We ran PBEsol on cubic Fe1 Nb1 Ru1 Sc1 (F-43m, #216) and found that its ΔEf is -0.33 eV/atom.

When monoclinic Br5 Cl1 Pb2 Sr1 (Cm, #8) is calculated with PBEsol (remark: without LO-TO splitting), the ω_max(Γ) is 183 cm^-1.

We ran PBEsol on ZrMo2CN2 (I4mm) and found that its ΔEf is -0.68 eV/atom.

We ran r2SCAN on orthorhombic Au1 La2 Si1 (Amm2, #38) and found that its volume is 27.3 Å³/atom.

When orthorhombic Al2 As3 Ga2 P1 (Fmm2, #42) ((001)-plane biaxial strain: -0.75%) is calculated with GFN1-xTB (tight binding), the volume is 22.3 Å³/atom.

When orthorhombic Ag1 Al1 Ni1 (Cmcm, #63) is calculated with PET-OMat-S (machine-learned potential), the volume is 14.6 Å³/atom.

When cubic Ag1 Cd1 H6 Rh1 (F-43m, #216) is calculated with r2SCAN (remark: without LO-TO splitting), the ω_max(Γ) is 1992 cm^-1.

We ran r²SCAN+rVV10 on tetragonal Mg4 Pd1 Tl1 (I422, #97) and found that its volume is 20.9 Å³/atom.

When paramontroseite vanadium dioxide ((001)-plane biaxial strain: -2%) is calculated with optPBE-vdW, the volume is 10.6 Å³/atom. Experimentally, unstrained VO2 (Pnma) has a volume of 11.21 Å³/atom (diffraction).

We ran PBEsol on hexagonal B2 Ru3 Sc1 (P6/mmm, #191) and found that its electronic DOS in a window of about ±0.2 eV centered on the Fermi energy is 0.600 states/eV per atom, its Hill-averaged shear modulus GH is 114.7 GPa, its aggregate Young's modulus Y (VRH) is 298.6 GPa, its stiffness matrix element C11 is 377.0 GPa, its stiffness matrix element C12 is 206.9 GPa and its stiffness matrix element C13 is 157.9 GPa.

When monoclinic Ge1 S2 Se2 Sn1 (C2, #5) is calculated with r2SCAN (remark: doubtful: the gap is so narrow that the bands may be crossed or inverted), the computed minimum direct band gap is 0.145 eV.

When tetragonal Ge1 Nb2 (P4/nmm, #129) is calculated with PBEsol, the ρ0 × λ (∥ c) is 16.64 10⁻¹⁶ Ω m².

When orthorhombic O8 Sn1 Ti3 (C222, #21) is calculated with PET-OMat-S (machine-learned potential), the maximum zone-centre vibrational frequency of the computational cell is 773.8 cm^-1 and the ΔE_mix vs. I41/amd TiO2 and I41/amd SnO2 is 23.39 meV/atom.

We ran r2SCAN on orthorhombic Ru3 Si1 Sn2 (Cmmm, #65) and found that its volume is 15.2 Å³/atom.

We ran r2SCAN on tetragonal Ag1 B1 Hg2 Se4 (I-4, #82) ((001) biaxial strain, ε∥ = +1.6%, ε⊥ = 0) (remark: without LO-TO splitting) and found that its ω_max(Γ) is 509 cm^-1.

When Ga2AlPSb2 (P3m1) is calculated with HISS (remark: doubtful), the computed minimum direct band gap is 0.438 eV.

We ran MACE-MPA-0 (machine-learned potential) on hexagonal N3 Ta1 W2 (P6_3mc, #186) and found that its stiffness matrix element C44 is 36.93 GPa, its polycrystalline Poisson's ratio ν (Hill average) is 0.403, its longitudinal acoustic velocity (polycrystalline average) is 4.226 km s⁻¹, its shear sound speed (polycrystalline) is 1.703 km s⁻¹ and its θD from elastic constants is 250.9 K.

When monoclinic Ba1 Ca1 S1 Se3 Sr2 (Pm, #6) is calculated with HSE06 (remark: doubtful: it includes the strain energy of another functional's geometry), the ΔE_mix vs. P2/m BaSr2CaSe4 and P2/m BaSr2CaS4 is 11.12 meV/atom.

When triclinic As1 Au2 In1 Te4 (P1, #1) is calculated with PBEsol, the lowest zone-center optical phonon frequency (negative if imaginary) is 11.96 cm^-1.

We ran PBEsol on cubic manganese hexafluorotitanate (Fm-3m, #225) and found that its maximum spin magnetic moment on a single atom is 4.304 μB.

When trigonal Cd3 Hg3 S5 Se1 (P3m1, #156) is calculated with PET-OMAD-S (machine-learned potential), the K0 is 57 GPa.

When cubic calcium scandate (Fd-3m, #227) is calculated with HSE06, the computed minimum direct band gap is 5.802 eV.

When orthorhombic Cu2 La1 Pt3 (Cmmm, #65) is calculated with MACE-MPA-0 (machine-learned potential), the lowest zone-center optical phonon frequency (negative if imaginary) is 57.62 cm^-1.

When monoclinic Rh2 Ti1 (P2/m, #10) is calculated with LDA, the electronic DOS in a window of about ±0.4 eV centered on the Fermi energy is 0.679 states/eV per atom.

We ran PBEsol on cubic Al1 Pt1 Ru1 Ti1 (F-43m, #216) and found that its lowest zone-center optical phonon frequency (negative if imaginary) is 130.9 cm^-1.

When monoclinic strontium carbonate (C2/m, #12) is calculated with HSE06, the volume is 13.7 Å³/atom. In the lab, SrCO3 (Pnma) shows a volume of 12.76 Å³/atom (diffraction).

We ran r2SCAN on monoclinic Ni1 Pd8 Ru1 V2 (C2/m, #12) (uniaxial strain ε = +2.4% along [010]) and found that its lowest zone-center optical phonon frequency (negative if imaginary) is -93.85 cm^-1.

When hexagonal As1 Rh1 Ti1 (P-62m, #189) is calculated with PBEsol+DMFT, the computed bandgap is 0.00 eV.

When monoclinic Cs2 O4 Rb2 Th1 (C2/m, #12) is calculated with PBEsol, the lowest zone-center optical phonon frequency (negative if imaginary) is 48.59 cm^-1, the relative permittivity εr (electronic contribution, averaged over directions) is 3.750 and the direction-averaged n(0) is 1.936.

We ran PET-OMat-S (machine-learned potential) on monoclinic Fe2 Mg1 O3 (C2/m, #12) (under an applied pressure of 3 GPa) (remark: not the ground state; doubtful) and found that its maximum zone-centre vibrational frequency of the computational cell is 522.2 cm^-1.

We ran PBEsol on orthorhombic Ag1 Au1 La2 (Amm2, #38) (remark: doubtful) and found that its λep is 0.431.

When tetragonal Cu1 Ti2 W1 (P4/mmm, #123) is calculated with WC, the volume is 14.9 Å³/atom.